Simulation summary

L12 Mn3Ir (Pm-3m) by rVV10 => unit cell dimension a 3.699 angstrom; vs measured: a = 3.82 Å (cubic, paramagnetic state)
roquesite (CuInS2) by BEEF-vdW (remark: without LO-TO splitting) => top zone-centre optical mode 295 cm-1; vs measured: highest zone-centre phonon 328 cm⁻¹ (infrared spectroscopy)
wurtzite ZnO (P63mc, hexagonal) by r²SCAN+D3 (remark: without LO-TO splitting) => top zone-centre optical mode 550 cm-1; vs measured: highest zone-centre phonon 552 cm⁻¹ (the silent B1 mode, at 10 K, by inelastic neutron scattering, on a single crystal)
Bi4Si3O12 (I-43d, cubic) by r²SCAN, corrected for spin-orbit coupling => ΔEf -2.07 eV per atom
MgO (Fm-3m), on the r2SCAN structure by LAK => calculated direct band gap 5.96 eV; vs measured: band gap 7.8 eV (rock-salt, approximate)
NaGe3P3 (Pmc21, orthorhombic) by DFT (r2SCAN) => ΔEf -0.22 eV per atom
YbTe (Fm-3m, cubic) by B3LYP => elastic stiffness c33 80.8 GPa, elastic stiffness c44 20.5 GPa, elastic stiffness c66 20.5 GPa
CuN3 (I41/a, tetragonal) by HSEsol => ΔEf 0.57 eV per atom; vs measured: formation enthalpy 281 kJ/mol
ordoñezite (ZnSb2O6) by B3LYP => mean atomic volume 11.6 A^3/atom; vs measured: volume 11.19 Å³/atom (diffraction)
orpiment (As2S3) by revPBE (remark: it relaxed far from the starting structure) => ΔEf -0.12 eV per atom; vs measured: formation enthalpy -22.156 kcal/mol (orpiment, 298 K)
orthorhombic GdFeO3 by optB88-vdW => aggregate shear modulus 71.5 GPa, effective isotropic Young modulus Y 189 GPa, isotropic Poisson's ratio 0.318, elastic stiffness c11 260 GPa, elastic stiffness c12 141 GPa, elastic stiffness c13 131 GPa
SrSeO4 (P21/c) by HSEsol => unit cell dimension a 6.819 angstrom, unit cell dimension b 7.291 angstrom, c 8.570 angstrom, lattice parameter β 126.88 degrees; vs measured: b = 7.34 Å (single crystal, single-crystal X-ray diffraction, on the paper's own axes)
layered Cs3Sb2I9 by optB86b-vdW => unit cell dimension a 8.380 angstrom, c 10.360 angstrom; vs measured: a = 8.42, c = 10.386 Å
B4C (Cm) by HSEsol => clamped-ion dielectric permittivity ε(∞) 6.54
B-type Sm2O3, on the r2SCAN structure by G0W0 from r²SCAN (remark: 4f levels left out) => calculated band-gap energy 5.88 eV; vs measured: Sm2O3 (B-form, C2/m): optical gap 5.04 eV (film, 298 K, UV absorption edge)
bismuthinite (Bi2S3) (Pnma, orthorhombic), on the r2SCAN+rVV10 structure by r²SCAN with spin-orbit coupling (remark: by independent particles and with the shift to HSE06's gap) => clamped-ion dielectric permittivity ε(∞) 13.1; vs measured: electronic permittivity 10.9 (orthorhombic)
orthoferrite YbFeO3 by RPBE => ΔEf -1.96 eV per atom
Na2B8O13 (P21/c, monoclinic) by MS2 => calculated direct band gap 5.87 eV
hcp Zn by r²SCAN, Reuss's bound, as under hydrostatic pressure => incompressibility 56 GPa; vs measured: bulk modulus 72 GPa (293 K)
NaCeP2Se6 (P21/c, monoclinic) by r²SCAN+rVV10 => m_spin(Ce) 1.00 μ_B
Ca3Cr2Si3O12 (Ia-3d) by DFT (r2SCAN) => aggregate shear modulus 95.8 GPa, effective isotropic Young modulus Y 241 GPa, isotropic Poisson's ratio 0.255, elastic stiffness c11 313 GPa, elastic stiffness c12 89.4 GPa, elastic stiffness c13 89.4 GPa; vs measured: shear modulus 92 GPa (uvarovite, garnet, single crystal, 298 K), C11 304 GPa (uvarovite, garnet, single crystal, 298 K), C12 91 GPa (uvarovite, garnet, single crystal, 298 K)
monoclinic CrCl3 by PBE+D3 (remark: D3 may have made this false) => mean atomic volume 22.1 A^3/atom; vs measured: CrCl3 (P3212): volume 22.60 Å³/atom (diffraction)
α-SnSe (Pnma, orthorhombic) by DFT (LDA) => incompressibility 41 GPa; vs measured: bulk modulus 31 GPa (isothermal)
B1 CaTe by PBE+D3 => unit cell dimension a 6.291 angstrom; vs measured: a = 6.34 Å (rock-salt, 298 K)
ilmenite FeTiO3, on the r2SCAN+U structure by G0W0 from r²SCAN+U with spin-orbit coupling => calculated band-gap energy 1.81 eV
type-a KCuF3 by B3LYP (remark: the highest of several in any direction) => zone-centre longitudinal optic mode frequency 538 cm-1
CePt (Cmcm, orthorhombic) by revTPSS => m_spin(Ce) 0.56 μ_B
K4Nb6O17 (Pna21, orthorhombic) by DFT-PBE (remark: the highest polar mode's) => TO phonon wavenumber at the Brillouin zone centre 886 cm-1
TmNi2B2C (I4/mmm, tetragonal) by RPBE => unit cell dimension a 3.520 angstrom, c 10.594 angstrom; vs measured: a = 3.494, c = 10.613 Å (298 K)
AlO(OH) (Pmn21, orthorhombic) by r²SCAN+D4 => elastic stiffness c33 374 GPa, elastic stiffness c44 178 GPa, elastic stiffness c66 135 GPa
Nd2Te3 (Pnma, orthorhombic) by revPBE+D3 => ΔEf -1.50 eV per atom; vs measured: Nd2Te3 (phase not stated): formation enthalpy -190 kcal/mol, or -1.65 eV/atom (298 K)
Ba2CuTeO6 (C2/m) by DFT (LDA) => m_spin(Cu) 0.49 μ_B